Crystal & Symmetry & System & Theory & Remark & Maximum zone-center phonon frequency (no LO-TO splitting) [cm-1] & experiment \\
\hline
CaTl2I4 & C2/m & -1.2% uniaxial strain along [010] & DFT-PBEsol & without LO-TO splitting & 183 & - \\
NaNCO & R-3, No. 148 & under 4 GPa pressure & DFT (r2SCAN) & without LO-TO splitting & 2219 & - \\
SnIn$_{4}$S$_{7}$ & P-3m1, No. 164 & - & rVV10 & without LO-TO splitting & 268 & - \\
CsRbK$_{2}$I$_{4}$ & P2/m, No. 10 & - & DFT-PBEsol & without LO-TO splitting & 112 & - \\
PdInO$_{2}$ & P6$_{3}$/mmc, No. 194 & - & DFT-PBEsol & without LO-TO splitting & 666 & - \\
Ca$_{3}$Ag$_{2}$Al & P4/mmm, No. 123 & - & hybrid DFT (HSE06) & without LO-TO splitting & 212 & - \\
GaAl$_{6}$P$_{2}$As$_{5}$ & R3m, No. 160 & - & DFT (r2SCAN) & without LO-TO splitting & 450 & - \\
platinum digermanide (PtGe$_{2}$) & Pnnm, No. 58 & +3.6% axial strain along [001] at fixed cross-section & DFT (r2SCAN) & without LO-TO splitting & 232 & - \\
Sn$_{2}$PtSe$_{6}$ & P-3m1, No. 164 & - & r2SCAN+rVV10 & without LO-TO splitting & 263 & - \\
Rh$_{2}$ZnAl & Fm-3m, No. 225 & uniaxially strained by +1% along [001] & SOGGA11 & without LO-TO splitting & 271 & - \\
KLiO & Cmce, No. 64 & shear strain of +0.75% between the [100] and [010] directions & DFT-PBEsol & without LO-TO splitting & 673 & - \\
Ta$_{5}$Ru & C2/m, No. 12 & uniaxially strained by -1.5% along [010] & DFT-PBEsol & without LO-TO splitting & 204 & - \\
Ti5Ga & Cmmm & +3% uniaxial strain along [001], other dimensions held & DFT-PBEsol & without LO-TO splitting & 247 & - \\
barium tin tetrafluoride & Amm2 & - & SG4 & without LO-TO splitting & 336 & BaSnF4 (P4/nmm): highest zone-centre phonon 467 cm⁻¹ (powder, Raman at ambient pressure) \\
TaFePtPd & I-4m2, No. 119 & +2% biaxial strain parallel to (001), zero out-of-plane strain & PET-OMat-S (machine-learned potential) & without LO-TO splitting & 170 & - \\
Br1 Cl5 Cs2 Po1 & I4mm & - & DFT (r2SCAN) & without LO-TO splitting & 276 & - \\
Li$_{2}$Tl$_{2}$STe$_{3}$ & C2, No. 5 & +0.5% (001) biaxial strain & DFT (r2SCAN) & without LO-TO splitting & 367 & - \\
WRhCu$_{4}$ & F-43m, No. 216 & - & PET-OMAD-S (machine-learned potential) & without LO-TO splitting & 424 & - \\
RbKH2 & R3m & - & DFT-PBEsol & without LO-TO splitting & 761 & - \\
beta-PbO & Pbcm & -1% biaxial strain in the (100) plane & DFT (LDA) & without LO-TO splitting & 423 & - \\
Hf$_{3}$TiN & Pm-3m, No. 221 & - & SevenNet-0 (machine-learned potential) & without LO-TO splitting & 439 & - \\
CaPt$_{3}$B & P-6m2, No. 187 & - & MACE-MPA-0 (machine-learned potential) & without LO-TO splitting & 490 & - \\
Ni$_{2}$AuPb & P4/mmm, No. 123 & - & HSE12s & without LO-TO splitting & 187 & - \\
Al$_{5}$P$_{2}$AsSb$_{2}$ & R3m, No. 160 & -1% (0001) biaxial strain & DFT-PBEsol & without LO-TO splitting & 440 & - \\